Computed values

Formula; Symmetry; Case; Functional; Remark; Result; expt.
Au1 Cu4 Rh1; Pmmm, No. 47; -; HSE06; doubtful: it includes the strain energy of another functional's geometry; E_form 0.0 eV atom⁻¹; -
9R-BaRuO3; R-3m, No. 166; -0.75% uniaxial strain parallel to [1-100]; PBEsol; -; cell volume per atom 13 Å³/atom; unstrained BaRuO3 (R-3m): volume = 13.78 Å³/atom (diffraction)
In4 Ir1 Pt3 Sr2; P-4m2, No. 115; at 3 GPa; HSE06; -; calculated bandgap 0.0 eV; -
ZnMgSe2; P1; -; r2SCAN0; doubtful: it includes the strain energy of another functional's geometry; energy difference ΔE with respect to the Pmc21 ordered configuration 2.527 meV/atom; -
Co1 Pd1; Pmma, No. 51; under biaxial strain of +3% in the (001) plane; rMS-RPBEl; -; "density of states N(E) averaged over approximately EF ± 0.2 eV 0.788 states/eV per atom; average Fermi velocity 3.357 10⁵ m/s; spin polarization near the Fermi level -64.34 %; maximum local spin moment 2.100 μ_B"; unstrained Co1 Pd1 (phase not stated): ordered moment = 1.97 μB (for Co, neutron diffraction)
NiAs-type AlAs; P6_3/mmc, No. 194; +2% (0001) biaxial strain, out-of-plane dimension fixed; GFN1-xTB (tight binding); doubtful: it relaxed to a cell whose proportions differ from the given one's by over 8%; "strain energy per atom 7.327 meV/atom; average of the two in-plane principal stresses (tension taken as positive) 3.383 GPa"; -
S4 W1 Zn1; P2/c, No. 13; -; HSE06; -; calculated bandgap 0.0 eV; -
MgAgZn2Se4; P1; -; SevenNet-l3i5 (machine-learned potential); -; energy difference ΔE with respect to the I-42m ordered configuration 0.473 meV/atom; -
Ni1 Sc3 Zn2; P-3m1, No. 164; at 3 GPa; PBEsol; -; density of states N(E) averaged over approximately EF ± 0.2 eV 0.682 states/eV per atom; -
Cu1 S2 Y1; P3m1, No. 156; -; PBEsol; -; cell volume per atom 19 Å³/atom; Cu1 S2 Y1 (Pnma): volume = 21.06 Å³/atom (diffraction)
Mg5Ir6Al; Immm; -; MACE-MPA-0 (machine-learned potential); -; "Hill-averaged shear modulus GH 78.93 GPa; Hill-averaged Young's modulus 203.3 GPa; Poisson's ratio (Voigt–Reuss–Hill average) 0.288; longitudinal wave velocity of the polycrystalline aggregate 4.692 km s⁻¹; polycrystalline transverse sound velocity 2.560 km s⁻¹; ΘD (elastic) 345.0 K"; -
Pt3 Se8 Ta1; C2/m, No. 12; at 6 GPa; mBEEF; -; density of states N(E) averaged over approximately EF ± 0.4 eV 0.305 states/eV per atom; -
Ge4 Hf3; Cmcm, No. 63; -; MACE-MPA-0 (machine-learned potential); -; B0 126 GPa; -
3R-MoSe2; R3m; +2% uniaxial strain along [0001]; HSE06+D3; -; effective mass of electrons 0.55 m0; MoSe2 (1H monolayer, P63/mmc): electron mass = 0.8 m_e (monolayer, temperature dependence of Shubnikov-de Haas oscillation amplitude)
Ge9Si; I-4; -; M06-2X; -; calculated smallest valence-to-conduction band gap at the same k-point 3.451 eV; -
Ga1 Ni1 Zr4; P4/mcc, No. 124; at 9 GPa; SCAN+rVV10; -; density of states N(E) averaged over approximately EF ± 0.4 eV 1.097 states/eV per atom; -